DFT results

Compound	Symmetry	System	experiment	Method	Calculated band gap [eV]
VO(PO4)	P4/n	-	-	HSE06 hybrid DFT	3.10
CsAg5Te3	P42/mnm	-	-	HSEsol	0.53
Na2MgSc2Te5	P3m1	-	-	HSE06 hybrid DFT	1.16
K4TiSiF12	No. 164	-	-	HSE06 hybrid DFT	7.03
BeSb2	No. 166	-	-	HSE06 with spin-orbit coupling	0.00
Sc2InN2	I4/mmm	-	-	r2SCAN meta-GGA	0.00
MgMnAl2O6	No. 148	-	-	r2SCAN meta-GGA	2.54
Cu3Mn4VTe8	P-42m	-	-	HSE06 hybrid DFT	0.65
Bi2SiS5	No. 2	-	-	r2SCAN+rVV10	1.74
TiW2O7	No. 15	-	-	HSE06+D3	0.00
TiFeRhGa	F-43m	-	-	revTPSS	0.00
BiZn2Mn2AlTe4	No. 160	-	-	HSE06 hybrid DFT	1.40
Ti2MoN4	Cm	-	-	r2SCAN meta-GGA	0.00
SnIrTeSe6	No. 10	-	-	r2SCAN+rVV10	0.00
Ag2MgZrO4	No. 10	-	-	HSE06 hybrid DFT	3.13
Cs2SrSnI6	No. 31	-	-	r2SCAN meta-GGA	2.94
Bi2Se5	No. 147	-	-	HSE06 hybrid DFT	1.02
Cu2Ru2O5	No. 2	-	-	r2SCAN meta-GGA	0.00
wurtzite AgBr	-	-	AgBr (Fm-3m): band gap 2.5 eV (powder, UV-vis diffuse reflectance)	r2SCAN meta-GGA	1.56
BaS2	No. 139	-	BaS2 (C2/c): band gap 2.7 eV (film, 295 K, optical transmission)	r2SCAN meta-GGA	1.73
GeSb2Se5	No. 2	-	-	HSE06+D3	1.57
Ni3Cu	No. 194	-	-	r2SCAN meta-GGA	0.00
WMnCo2	No. 63	NSP calculation	-	r2SCAN meta-GGA	0.00
Ti2O3	No. 4	-	Ti2O3 (corundum, R-3c): band gap 0.1 eV (approximate, low-temperature insulating phase)	r2SCAN+U	0.71
YAuSe2	No. 156	-	-	HSE06 hybrid DFT	1.19
GaMoTe2	No. 12	-	-	r2SCAN+rVV10	0.05
U2Os3Si	No. 194	-	-	r2SCAN meta-GGA	0.00
MnFeB	No. 127	-	-	r2SCAN meta-GGA	0.00
BaCrHfO6	No. 113	-	-	r2SCAN meta-GGA	1.31
Zr2CrAg	No. 129	NSP calculation	-	r2SCAN meta-GGA	0.00
BaMn3S4	No. 152	-	-	r2SCAN meta-GGA	2.19
Ag2CdGeO4	No. 15	-	-	r2SCAN meta-GGA	0.67